Simulation summary

## GeO₁₂Si₄Sn in C2, monoclinic
DFT (PBE) results
remark: doubtful
hole mass (harmonic mean over directions): 3.158 m_e

## lithium indium telluride (LiInTe₂) in P3m1, trigonal
DFT (LDA) results
remark: without LO-TO splitting
highest zone-center phonon frequency: 380 cm⁻¹

## AlN₄Sc₂Y in Pm, monoclinic
PET-OMAD-S (machine-learned potential) results
lowest optical phonon at the zone centre (negative if imaginary): 101.8 cm⁻¹

## barium aluminum niobate (Ba₂AlNbO₆) in Fm-3m, cubic
MACE-MPA-0 (machine-learned potential) results
bulk modulus: 159 GPa

## CLi₆S in P-6m2, hexagonal, +3% (0001) biaxial strain, out-of-plane dimension fixed
DFT (PBE) results
calculated band gap: 0.00 eV

## ReCl6 in R-3, -3% uniaxial strain along [0001]
DFT (LDA) results
net magnetic moment: 0.00 μB per atom

## In₂O₅Pb₂ in Ima2, orthorhombic
SevenNet-0+D3(BJ) (machine-learned potential) results
volume: 16.4 Å³ per atom

## monoclinic sodium hydroxide
r2SCAN+D4 results
formation energy: -1.48 eV per atom
lab value: NaOH (α, Cmcm): formation enthalpy = -426.6 kJ/mol, or -1.474 eV/atom (298 K)

## Al₄Ga₄NP₇ in Cm, monoclinic, sheared by +2.4% between the [001] and [010] axes
rev-vdW-DF2 results
calculated band gap: 0.26 eV

## MoTe2, sheet
DFT (LDA) results
electron affinity: 3.90 eV

## NaNiHf2F11 in C2/m
PBE+U results
lattice constant a: 9.113 Å
lattice constant b: 6.746 Å
lattice constant c: 7.750 Å
β of the conventional cell: 115.9 °

## GeMgNP in P3m1, trigonal, uniaxial strain ε = -1% along [11-20]
DFT (PBEsol) results
mean electron effective mass: 0.30 electron masses

## D022 Al₃Mo, uniaxial strain ε = -0.8% along [110]
SevenNet-l3i5 (machine-learned potential) results
energy relative to the unstrained cell: 0.352 meV/atom
uniaxial stress, positive in tension: -0.942 GPa

## alpha-cristobalite germanium dioxide in P4₁2₁2, tetragonal
SevenNet-l3i5 (machine-learned potential) results
elastic constant C44: 40.73 GPa

## SbScSeTe₂, two-dimensional structure, in-plane εxx = εyy = +4%
GLLB-SC results
calculated smallest direct gap: 1.899 eV

## Al₄Ni₃ in C2/m, monoclinic, uniaxial strain ε = -2.4% along [100]
EAM (force field) results
energy relative to the unstrained cell: 3.053 meV/atom
uniaxial stress, positive in tension: -2.737 GPa

## ZrC in P63mc
DFT (LDA) results
calculated band gap: 0.00 eV

## Ba₃Hf₂O₉Ta in P4/mmm, tetragonal
SevenNet-0 (machine-learned potential) results
shear modulus (Hill average): 85.00 GPa
Young's modulus (Hill average): 216.8 GPa
elastic constant C11: 296.2 GPa
elastic constant C12: 91.94 GPa
elastic constant C13: 93.28 GPa
elastic constant C33: 296.7 GPa

## BiScO3 in P4mm, at 16 GPa
MACE-MPA-0 (machine-learned potential) results
volume: 12.9 Å³ per atom
lab value: BiScO3 (C2) at ambient pressure: volume = 13.73 Å³/atom (diffraction)

## As₂PbSn in R3m, rhombohedral
DFT (PBE) results
density of states within about 0.2 eV of the Fermi level: 0.485 states/eV per atom
mean Fermi velocity: 6.912 10⁵ m/s

## CdMnO₂ in C2/m, monoclinic, uniaxial strain ε = +1.6% along [100]
DFT (PBE) results
net magnetic moment: 0.00 μB per atom

## nickel arsenide (NiAs) in P6₃/mmc, hexagonal, lattice fixed to that of MnAs
SCAN results
net magnetic moment: 0.01 μB per atom

## ordered Sn₀.₅Si₀.₅O₂ in C2, monoclinic, ε_biax = +3% in the (100) plane
DFT (PBE) results
volume: 19.9 Å³ per atom

## Al₂InO₆Sc in R3, rhombohedral, uniaxial strain ε = -4.5% along [0001]
DFT (PBE) results
calculated band gap: 3.00 eV